First-principles data

Calculations on Ni3In2Bi2 (#12) with AM05 yield an average DOS within approximately ±0.2 eV of the Fermi level of 0.502 states/eV per atom.

Calculations on Sc6InN7 (#71) (-4.5% uniaxial strain along [010]) with PET-MAD-S 1.6 (machine-learned potential) yield a cell volume per atom of 11.2 Å³ per atom.

With WC, we obtain for ordered Ba0.5Sr0.5TiO3 (#38) (-1.5% uniaxial strain along [001]) a calculated lowest direct bandgap of 2.167 eV. Measurements on Ba0.5Sr0.5TiO3 (alloy, Pm-3m) find a smallest direct gap of 3.96 eV (film, optical transmittance).

Calculations on Sc2AuCdGe2 (#25) with GGA-PBE yield an average DOS within approximately ±0.2 eV of the Fermi level of 0.499 states/eV per atom.

Calculations on SrPbZrTiO6 (#25) with MACE-MPA-0 (machine-learned potential) (remark: without LO-TO splitting) yield a top zone-centre optical mode of 736 1/cm.

With optB88-vdW, we obtain for Si4C3Ge (#156) a cell volume per atom of 13.6 Å³ per atom.

Calculations on ordered Mg3Sb1.5As0.5 (#166) with TPSS yield a cell volume per atom of 27.9 Å³ per atom.

Calculations on CdCaO2 (#115) with PET-OMat-S (machine-learned potential) (remark: without LO-TO splitting) yield a top zone-centre optical mode of 430 1/cm.

Calculations on TiMo2NbCo8 (#156) with r2SCAN meta-GGA (remark: doubtful) yield a magnetic moment of 1.19 Bohr magnetons per atom.

Calculations on MgAl2As2 (#166) with r2SCAN meta-GGA yield a cell volume per atom of 21.4 Å³ per atom.

With GGA-PBE, we obtain for HfNi2Si2 (#139) (+1.6% biaxial strain in the (001) plane) a cell volume per atom of 13.9 Å³ per atom.

With DFT-LDA, we obtain for a two-dimensional crystal of Bi2Te2Se (-0.75% biaxial strain in its plane) an effective mass of electrons of 0.09 m0.